Computed values

Sr2ZrHfO6 in P4/mbm by PBEsol -> ρ 6.592 g/cm3, mean nearest-neighbour (NN) spacing 2.180 angstrom, length of lattice vector a 5.729 angstrom, lattice constant c 8.302 angstrom
rhombohedral ClCuFH in R3m, No. 160, -1% biaxial strain in the (0001) plane by r2SCAN+D4 (remark: doubtful) -> directionally averaged hole effective mass (harmonic mean) 0.976 mₑ
Fe4RhCo3 in P4/mmm, -2.4% biaxial strain in the (001) plane by LDA -> average DOS within approximately ±0.2 eV of the Fermi level 1.081 states/eV per atom, near-EF spin polarization -59.01 %, highest spin moment of any atom 2.667 Bohr magnetons
O₂Ti-II in Pbcn, No. 60, +1.5% biaxial strain in the (100) plane by MACE-MPA-0 (machine-learned potential) -> average volume per atom 11 Å3/atom [measured: unstrained O2Ti (P42/mnm): volume 10.40 Å³/atom (diffraction)]
tetragonal O₂Zr in P4₂/nmc, No. 137, +2% uniaxial strain along [001] by r²SCAN -> theoretical energy band gap 4.8 eV [measured: unstrained O2Zr (tetragonal, P42/nmc): band gap 5.8 eV]
ordered MoSe₀.₅Te₁.₅, 2D sheet, +1% uniaxial strain along a shortest lattice vector, other dimensions held by HSE06 (remark: doubtful) -> CBM depth below vacuum 3.9 eV
trigonal HfS₂Se₆Sn₃ in P3m1, No. 156, +1.6% biaxial strain in the (0001) plane by PBE+D3(BJ) -> (0001) out-of-plane strain -1.404 %
orthorhombic NbO₄W in Pmmm, No. 47, on the lattice of WIrO4 by PBEsol (remark: doubtful: the average over energy may be far from the value at the Fermi level itself, and can even change the other way) -> average DOS within approximately ±0.4 eV of the Fermi level 0.622 states/eV per atom
monoclinic WO3 in P21/c, at 4 GPa by optB88-vdW -> theoretical minimum vertical band gap 1.556 eV [measured: WO3 (P21/c) at ambient pressure: smallest direct gap 3.5 eV (direct optical gap, photoelectrochemical)]
K4PbCSe in R3m by PBE+D3(BJ) -> length of lattice vector a 5.286 angstrom, lattice constant c 31.89 angstrom, ρ 2.934 g/cm3, mean nearest-neighbour (NN) spacing 2.879 angstrom
trigonal AlIn₂NP₂ in P3m1, No. 156 by PBEsol -> G_Hill 36.45 GPa, polycrystalline Young's modulus (Hill) 95.84 GPa, stiffness matrix element C11 138.9 GPa, stiffness matrix element C12 61.17 GPa, stiffness matrix element C13 52.04 GPa, stiffness matrix element C33 169.0 GPa
trigonal N₄Ti₂WZr in P3̄m1, No. 164 by PBE -> average DOS within approximately ±0.2 eV of the Fermi level 0.543 states/eV per atom
tetragonal AuS₂Sb in P4mm, No. 99 by PBE+D3(BJ) -> average volume per atom 22 Å3/atom
tetragonal O₆RuSr₂Ti in P4/mmm, No. 123, -1.2% biaxial strain in the (100) plane by PBEsol (remark: doubtful) -> strain energy per atom 4.154 meV/atom, ⟨σ∥⟩ (tension positive) -4.501 GPa
orthorhombic Fe₂MnPt in Pmm2, No. 25 by PBE -> ΔEf 0.0 eV per atom
MnFe7 in P2/m by PBE -> ΔEf 0.0 eV per atom
trigonal FeNi₅ in P3̄m1, No. 164 by PBE -> average DOS within approximately ±0.2 eV of the Fermi level 1.375 states/eV per atom, near-EF spin polarization -74.63 %, highest spin moment of any atom 2.521 Bohr magnetons
orthorhombic Fe₂O₄Rb₃ in Fdd2, No. 43 by PBE+U -> average volume per atom 18 Å3/atom
orthorhombic AlGa₂P₃ in Imm2, No. 44, +6.75% shear strain between [001] and [100] by PBE -> strain energy per atom 18.63 meV/atom, shear stress 4.229 GPa
tetragonal CaO₂RuSe in P4/mmm, No. 123, at 15 GPa by LAK -> average DOS within approximately ±0.2 eV of the Fermi level 0.600 states/eV per atom, near-EF spin polarization 30.17 %
monoclinic ordered WS₁.₅Se₀.₅ in Cm, No. 8 by PBE+D3(BJ) -> average volume per atom 18 Å3/atom
TaGe2Sb in R3m by PBEsol -> average DOS within approximately ±0.2 eV of the Fermi level 0.544 states/eV per atom, mean magnitude of the group velocity on the Fermi surface 3.896 10⁵ m/s
hexagonal FeMn₃O₇Si in P6₃, No. 173 by PBE+U -> average volume per atom 12 Å3/atom
monoclinic O₅PSb in C2/c, No. 15, +1.2% shear strain between [010] and [100] by PET-OMAD-S (machine-learned potential) -> strain energy per atom 0.277 meV/atom, shear stress 0.581 GPa
tetragonal F₄IRb₅ in P4/mmm, No. 123, at 1.5 GPa by PBE -> average volume per atom 29 Å3/atom
hexagonal MoN₇W₆ in P6̄m2, No. 187, +2% biaxial strain in the (11-20) plane by PBEsol -> average DOS within approximately ±0.4 eV of the Fermi level 0.535 states/eV per atom, ⟨σ∥⟩ (tension positive) 14.93 GPa
trigonal As₃GaIn₂ in P3m1, No. 156, P3m1 order with 17% unlike pairs by PBE -> E − E(P3m1 order, 33% unlike pairs) 0.018 meV/atom
monoclinic AsGaInN in Cm, No. 8 by MACE-MPA-0+D3(BJ) (machine-learned potential) -> ΔEf -0.1 eV per atom
trigonal Se in P3₂21, No. 154 by PBE+D3(BJ) -> average volume per atom 24 Å3/atom [measured: volume 26.10 Å³/atom (diffraction)]
hexagonal AlInN₂Ti₄ in P6̄m2, No. 187 by LDA (remark: doubtful: it includes the strain energy of another functional's geometry) -> ΔEf -1.4 eV per atom
tetragonal HfMg₂O₆Zr in P4/mmm, No. 123 by PBEsol -> ΔEf -2.7 eV per atom
tetragonal CuO₂Sn in P4mm, No. 99 by LDA+U -> mean magnitude of the group velocity on the Fermi surface 3.333 10⁵ m/s